Q: What does DFT (r2SCAN) give for Y3GaO6 (space group Cmc21) (at 12 GPa)?
A: The lowest zone-centre optic mode frequency (negative when imaginary) is 96.39 cm^-1, the orientationally averaged electronic relative permittivity ε_r,∞ is 3.880 and the long-wavelength refractive index n_∞ averaged over polarisation directions is 1.970.

Task: estimate the MACE-MPA-0 (machine-learned potential) result for Hf₂Mo intermetallic (space group Cmcm) (uniaxially strained by +2% along [010], zero transverse strain).
Answer: lowest zone-centre optic mode frequency (negative when imaginary) 71.58 cm^-1

Q: What does MACE-MPA-0 (machine-learned potential) give for Al₃PAs₂ (space group I4/mmm)?
A: The lowest zone-centre optic mode frequency (negative when imaginary) is 66.14 cm^-1.

Q: What does PET-MAD-S 1.6 (machine-learned potential) give for Pb₃MgSe₂Te₂ (space group R3m)?
A: The lowest zone-centre optic mode frequency (negative when imaginary) is 34.33 cm^-1.

Task: estimate the SevenNet-0 (machine-learned potential) result for KLi₂PS₄ (space group I4̄2m) (in the KLi₂AsS₄ lattice).
Answer: lowest zone-centre optic mode frequency (negative when imaginary) 75.17 cm^-1

Task: estimate the DFT (PBEsol) result for KBO₂ (space group I4̄2d).
Answer: lowest zone-centre optic mode frequency (negative when imaginary) 65.23 cm^-1

Task: estimate the MACE-MPA-0 (machine-learned potential) result for Sr₂Y₂NaAgSe₆ (space group Amm2).
Answer: lowest zone-centre optic mode frequency (negative when imaginary) 29.48 cm^-1

Task: estimate the EAM (force field) result for Ti4Co3Cu (space group Pmmm).
Answer: lowest zone-centre optic mode frequency (negative when imaginary) 23.11 cm^-1

Task: estimate the DFT (r2SCAN) result for HfSc₃Ni₂ intermetallic (space group Fmm2).
Answer: lowest zone-centre optic mode frequency (negative when imaginary) 82.59 cm^-1

Task: estimate the DFT (PBEsol) result for K2NiF4-type Ba₂SnO₄ (+1.6% biaxial strain parallel to (001)).
Answer: lowest zone-centre optic mode frequency (negative when imaginary) 81.12 cm^-1, orientationally averaged electronic relative permittivity ε_r,∞ 4.410, long-wavelength refractive index n_∞ averaged over polarisation directions 2.100 and Δn (n_e − n_o) 0.039

Q: What does DFT (r2SCAN) give for α-PbO2-type GeO₂ (-0.75% biaxial strain parallel to (001))?
A: The lowest zone-centre optic mode frequency (negative when imaginary) is 202.8 cm^-1, the orientationally averaged electronic relative permittivity ε_r,∞ is 4.074 and the long-wavelength refractive index n_∞ averaged over polarisation directions is 2.018.
Measurements on unstrained GeO2 (P42/mnm) find an electronic permittivity of 4.4 (along c). Measurements on unstrained GeO2 (amorphous) find a refractive index of 1.61 (at 587.1 nm).

Task: estimate the PET-OMAD-S (machine-learned potential) result for Al₄BP₅ (space group R3m) (in the Al₄BAs₅ lattice).
Answer: lowest zone-centre optic mode frequency (negative when imaginary) 77.19 cm^-1